First-principles data

When Cs3RbH4 [Pm-3m] is calculated with r2SCAN, the atomic volume is 31.3 Å3/atom.

We ran PBE on In2AsSb [R-3m] and found that its atomic volume is 26.4 Å3/atom.

We ran PBEsol on orthorhombic Sn₂CuAu [Imm2] and found that its atomic volume is 20.4 Å3/atom.

We ran Stillinger-Weber (force field) on trigonal ZnCd₂S₃ [P3m1] and found that its atomic volume is 23.0 Å3/atom.

When hcp Co [P63/mmc] is calculated with SevenNet-l3i5 (machine-learned potential), the atomic volume is 10.8 Å3/atom. Measurements on Co (P63/mmc) find a volume of 11.08 Å³/atom (diffraction).

When face-centered cubic ruthenium metal is calculated with PBE, the atomic volume is 13.9 Å3/atom. Experiment gives Ru (P63/mmc) a volume of 13.55 Å³/atom (diffraction).

When orthorhombic Cd₃ZnTe₂Se₂ [Cmm2] is calculated with r2SCAN+D3(BJ), the atomic volume is 29.7 Å3/atom.

When monoclinic thorium triselenide [P2₁/m] is calculated with MACE-MPA-0+D3(BJ) (machine-learned potential) (remark: doubtful), the atomic volume is 28.4 Å3/atom.

We ran PBE on tetragonal Al₂CuCo [P4/mmm] and found that its atomic volume is 12.5 Å3/atom.

When monoclinic lithium metazirconate is calculated with PBE, the atomic volume is 10.4 Å3/atom.

We ran PBE on YAl5N6 [P2/m] and found that its atomic volume is 9.6 Å3/atom.

We ran PBEsol on L10 NiFe [P4/mmm] and found that its atomic volume is 10.8 Å3/atom. In experiments on NiFe (P4/mmm), the volume is 11.49 Å³/atom (diffraction).

When orthorhombic ordered Sn₀.₅Si₀.₅O₂ [Immm] is calculated with r2SCAN+rVV10, the atomic volume is 9.9 Å3/atom.

We ran EAM (force field) on cubic AuPt₃ [Pm3̄m] and found that its atomic volume is 16.1 Å3/atom.

We ran r2SCAN+SOC on Ag [Fm-3m] and found that its atomic volume is 17.3 Å3/atom. Experiment gives Ag (Fm-3m) a volume of 17.05 Å³/atom (293 K, diffraction).

We ran MACE-MPA-0 (machine-learned potential) on orthorhombic ordered NiSi₀.₅Ge₀.₅ [Pmc2₁] and found that its atomic volume is 12.9 Å3/atom.

When YMn6Ge6 [P6/mmm] is calculated with PBE, the atomic volume is 14.5 Å3/atom.

We ran SevenNet-0 (machine-learned potential) on rhombohedral Mo₆W [R3̄] and found that its atomic volume is 16.0 Å3/atom.

We ran PET-OMAD-S (machine-learned potential) on orthorhombic Sn₂In₂Au [Fmm2] (remark: doubtful) and found that its atomic volume is 23.8 Å3/atom.

We ran SevenNet-l3i5 (machine-learned potential) on trigonal SnSi₅C₆ [P31m] and found that its atomic volume is 11.2 Å3/atom.

When MgZnHf4N6I2 [I4/mmm] is calculated with PW91, the atomic volume is 15.3 Å3/atom.

When rhombohedral ordered In₀.₅Ga₀.₅Te [R3̄m] is calculated with r2SCAN, the atomic volume is 27.7 Å3/atom.

We ran PBEsol on monoclinic ordered Sn₀.₅Ge₀.₂₅Si₀.₂₅ [Cm] and found that its atomic volume is 21.8 Å3/atom.

When ZnSnAsP [Cc] is calculated with PBEsol, the atomic volume is 23.6 Å3/atom.